Simulation summary

PBEsol gives a 2D slab of HfS₂ an a of 3.491 angstrom, an average nearest-neighbor distance of 2.552 angstrom, a vertical distance between the top and bottom atoms of 3.130 angstrom and an average bond length from S to its 3 closest atoms of 2.552 angstrom. LDA gives the (100) surface of rutile TiO2 in P42/mnm (4.6 Å film) a valence band maximum below the vacuum level of 8.17 eV. Experimentally, TiO2 (P42/mnm) has an ionisation energy of 7.67 eV (single crystal, (110) face, UPS work function plus XPS valence-band edge). PBEsol+D3(BJ) predicts that a 2D slab of GaSbTe₃ in R3m, no. 160 (3-layer stack) (remark: doubtful) has a WF of 4.82 eV. PBEsol gives cadmium at the zinc position (Cd_Zn) in zinc blende ZnTe (1/16 substitution) an a of 6.082 angstrom, a mean dopant-site bond length (CN = 4) of 2.769 angstrom and a ΔV_atom/V_atom of 1.254 %. PBE+D3 gives CSi₃ in R3m, no. 160 a DOS near EF (about ±0.2 eV) of 0.187 states/eV per atom and an average electron speed at the Fermi level of 6.381 10⁵ m/s. r2SCAN gives a neutral tantalum vacancy (V_Ta) (8-fold site) in hexagonal Ta₅Si₃ (32-atom simulation cell) an average nearest-neighbor outward relaxation at the defect site of -0.093 angstrom and a max. displacement of host atoms of 0.114 angstrom. LDA gives the (1 0 1) face of L10 ZnPd (film thickness 8.9 Å) (remark: doubtful: it includes the strain energy of another functional's geometry) a surface formation energy of 1.57 J/m2. PBEsol gives the (0 0 1) face of TaFeO₄ in P2₁/c, no. 14 (film thickness 10.2 Å) (remark: not the ground state) a DOS near EF (about ±0.2 eV) of 0.405 states/eV per atom, a spin polarization around the Fermi energy of -56.24 % and a highest spin moment of any atom of 3.932 Bohr magnetons. PBEsol predicts that the (0 1 0) face of Zr₃HfO₈ in Immm, no. 71 (film thickness 10.4 Å) has an electron affinity χ of 4.49 eV. r2SCAN predicts that a neutral magnesium-on-zinc antisite defect (Mg_Zn) in ZnMg₃S₃O in Amm2, no. 38 (32 atoms per supercell, pure elements as reference) has a defect formation energy of -1.13 eV. LDA gives the (11-20) surface of GaAl3Sb4 in R3m (6.6 Å film) an electron affinity χ of 4.82 eV. HSE06@PBE predicts that the (112̄0) face of Al₂O₃ in R3m, no. 160 (film thickness 6.0 Å) has a calculated E_gap of 5.85 eV. In experiments on bulk Al2O3 (α, R-3c), the band gap is 8.8 eV (300 K). PBEsol gives W₂NbTaSi₈ in P1̄, no. 2 a volume per atom of 13.9 Å3/atom. r2SCAN gives the (0 1 0) face of VTaO₅ in P2₁/m, no. 11 (film thickness 7.4 Å) an electron affinity χ of 4.99 eV. rSCAN gives a neutral tellurium-on-selenium antisite defect (Te_Se) in Cu₂Li₂SeTe in P4mm, no. 99 (24 atoms per supercell, pure elements as reference) a defect formation energy of 0.45 eV. PBE+D4 predicts that the (0 0 1) face of AuSb₂ in Pa3̄, no. 205 (film thickness 6.7 Å) has a DOS near EF (about ±0.2 eV) of 0.617 states/eV per atom. LDA predicts that SnCdTe2 in R-3m has an a of 4.318 angstrom, a unit-cell parameter c of 20.83 angstrom, a density ρ of 7.203 g/cm^3, an average nearest-neighbor distance of 3.012 angstrom and a minimum nearest-neighbour distance of 2.986 angstrom. revPBE predicts that the (110) surface of B2 YAu in Pm-3m (5.1 Å film) has a WF of 3.14 eV. r2SCAN gives KCNS in Pbcm, no. 57 a formation enthalpy of -0.56 eV/atom. In experiments on KCNS (Pbcm), the formation enthalpy is -200.2 kJ/mol (298 K). LDA gives TiP-type ZrAs in P63/mmc a DOS near EF (about ±0.4 eV) of 0.357 states/eV per atom. PBE predicts that Ga₄In₇AlAs₁₂ in P1, no. 1 has a formation enthalpy of -0.27 eV/atom. PBEsol predicts that a neutral lead-on-tellurium antisite defect (Pb_Te) (next to 5 Pb and 1 Sn) in PbSnTe₂ in P4/nmm, no. 129 (32-atom simulation cell) has an average nearest-neighbor outward relaxation at the defect site of -0.031 angstrom and a max. displacement of host atoms of 0.092 angstrom. r2SCAN predicts that a neutral hafnium-on-lanthanum antisite defect (Hf_La) in Hf₂YLaO₇ in Imma, no. 74 (44-atom simulation cell) has a net spin magnetisation per cell of 1 Bohr magnetons and a highest spin moment of any atom of 0.210 Bohr magnetons. HSE06 predicts that the (110) surface of half-Heusler ScAuSn in F-43m (16.1 Å film) has a WF of 4.06 eV. MACE-MPA-0 (machine-learned potential) predicts that Al₂InP₂As in P3m1, no. 156 has a volume per atom of 23.4 Å3/atom. PET-OMat-S (machine-learned potential) gives TaMnGe4 in C2/m a lowest Γ-point phonon frequency excluding acoustic modes (imaginary reported as negative) of 120.0 1/cm. PBE0 gives Bi₄O₄TeSe in Cmmm, no. 65 a calculated E_gap of 1.29 eV. LDA predicts that L21 AlMn₂V (remark: doubtful) has a total magnetic moment per atom of 0.49 μ_B/atom. When AlMn2V (Fm-3m) is measured, the saturation moment per atom is 0.5 μB (L2_1 Heusler). r2SCAN predicts that the (1 0 0) face of Cu₄AgCo₂ in C2/m, no. 12 (film thickness 5.3 Å) has a DOS near EF (about ±0.2 eV) of 0.580 states/eV per atom, a spin polarization around the Fermi energy of -45.13 % and a highest spin moment of any atom of 2.000 Bohr magnetons. rev-vdW-DF2 gives the (1 1 0) face of CuAg in P4/nmm, no. 129 (film thickness 7.9 Å) (remark: doubtful: the k-mesh, or the interpolation on it, may be too coarse) a WF of 4.67 eV. r2SCAN+D3(BJ) gives MoSeTe in R3m, no. 160 an a of 3.423 angstrom and a unit-cell parameter c of 20.27 angstrom. PBE+D3(BJ) predicts that a 2D slab of Sn₃S₂Se₄ in Cm, no. 8 (1 monolayer) has a formation enthalpy of -0.34 eV/atom.